Compound	Space group	System	experimental value	Method	Remark	Result
BeZnTe2	P-4m2, No. 115	+1.6% axial strain in the [110] direction	-	r2SCAN	-	mean lattice thermal conductivity at 300 K 19.44 W/(m K); lattice thermal conductivity across the c axis at 300 K 20.50 W/(m K); lattice thermal conductivity along the c axis at 300 K 17.31 W/(m K); mean lattice thermal conductivity at 300 K with a single isotope of each element 21.37 W/(m K)
GaP	P63/mmc	at 2 GPa	-	mBEEF	-	density of states within about 0.2 eV of the Fermi level 0.320 states/eV per atom; mean Fermi velocity 7.352 10⁵ m/s
AlB2-type ZrB2	P6/mmm	-	volume = 10.18 Å³/atom (diffraction)	TM	-	volume 10 Å³/atom
Zn2SeTe	P3m1, No. 156	-	-	r2SCAN	without LO-TO splitting	top optical phonon 231 cm-1